Computed values

Heusler MnNi2Sn
functional: GGA-PBEsol
volume: 13.2 Å^3/atom
lab value: volume = 13.85 Å³/atom (diffraction)

ordered GeS0.5Se0.5, sheet, +2.4% biaxial strain in its plane
functional: HSE06@PBE
calculated band gap: 1.95 eV

NbNi2Zn (P4/mmm)
functional: PET-OMat-S (machine-learned potential)
lowest zone-centre optic mode frequency (negative when imaginary): 143.4 1/cm

orthorhombic BaCu3O4 (Cmmm, #65), +1% biaxial strain in the (001) plane
functional: DFT-LDA
density of states within about 0.2 eV of the Fermi energy: 0.386 states/eV per atom
energy difference ΔE with respect to the unstrained lattice: 3.204 meV/atom
avg. in-plane stress (+ = tension): 3.697 GPa

tetragonal ordered Hf0.5Zr0.5N (P4/mmm, #123)
functional: LAK
volume: 12.1 Å^3/atom

trigonal CGe2Si2Sn (P3m1, #156), at 2 GPa
functional: DFT-LDA
density of states within about 0.2 eV of the Fermi energy: 0.297 states/eV per atom

monoclinic ordered W0.25Mo0.75S1.5Se0.5 (Cm, #8), +3% biaxial strain in the (100) plane
functional: PET-OMAD-S+D3(BJ) (machine-learned potential)
energy difference ΔE with respect to the unstrained lattice: 25.31 meV/atom
avg. in-plane stress (+ = tension): 7.668 GPa

trigonal AlGa5Sb6 (P3m1, #156)
functional: DFT-LDA
remark: doubtful: the gap is so narrow that the bands may be crossed or inverted
calculated band gap: 0.03 eV

rhombohedral Bi2CaO6Sn (R-3, #148), +1.5% biaxial strain in the (0001) plane, other dimensions held
functional: AM05
remark: doubtful
CBM effective mass: 0.60 m₀

hexagonal TaN (tantalum(III) nitride) (P63/mmc, #194)
functional: r²SCAN
elastic tensor component C33: 832.7 GPa
elastic tensor component C44: 279.7 GPa
νH: 0.252
longitudinal sound velocity vl (polycrystalline): 6.450 km/s
transverse sound velocity vt of the polycrystalline aggregate: 3.715 km/s
θD^el: 555.6 K

rhombohedral CdPbSe2 (R-3m, #166), +3% biaxial strain in the (0001) plane, other dimensions held
functional: GGA-PBEsol
calculated lowest direct bandgap: 0.441 eV

SiSe2 (P6222)
functional: HSE06@PBE
calculated lowest direct bandgap: 1.777 eV